Calculated properties

* L10 NiPt (P4/mmm): DFT (r2SCAN) Ni magnetic moment 0.97 μ_B, Pt magnetic moment 0.40 μ_B [expt.: Ni0.5Pt0.5 (alloy, Fm-3m): ordered moment 0.28 μB (for Ni, magnetic diffuse neutron scattering), ordered moment 0.17 μB (for Pt, magnetic diffuse neutron scattering)]
* HfZrAg4 (P4/mmm): DFT (r2SCAN) Hf magnetic moment -0.23 μ_B, Zr magnetic moment 0.37 μ_B
* VMn2Fe5 (I4/mmm): DFT (r2SCAN) V magnetic moment -1.82 μ_B, Mn magnetic moment 3.28 μ_B
* Hf3Ti2Ga3 intermetallic (P63/mcm): DFT (r2SCAN) Hf magnetic moment 0.04 μ_B, Ti magnetic moment 0.56 μ_B
* gadolinium tantalum oxide GdTa4O12 (Pm): DFT (r2SCAN) Gd magnetic moment 6.87 μ_B
* barium copper vanadium telluride BaCuVTe3 (Cmcm): r²SCAN+rVV10 Cu magnetic moment -0.07 μ_B, V magnetic moment 2.26 μ_B
* Ni2RhPt intermetallic (P4/mmm): DFT (r2SCAN) Ni magnetic moment 1.00 μ_B, Rh magnetic moment 0.97 μ_B, Pt magnetic moment 0.32 μ_B
* strontium silver plutonium chloride SrAgPuCl6 (P-31c): r²SCAN+U Pu magnetic moment 4.72 μ_B
* strontium lanthanum nickel oxide SrLaNiO4 (Cmcm): r²SCAN+U Ni magnetic moment 1.18 μ_B
* YCo4As2 (P42/mnm): DFT (r2SCAN) Y magnetic moment -0.04 μ_B, Co magnetic moment 1.62 μ_B
* manganese iron gallium oxide MnFeGaO4 (Imma): r²SCAN+U Mn magnetic moment 3.99 μ_B, Fe magnetic moment -3.99 μ_B
* VFe2Rh5 (Pbam): DFT (r2SCAN) V magnetic moment -0.63 μ_B, Fe magnetic moment 3.40 μ_B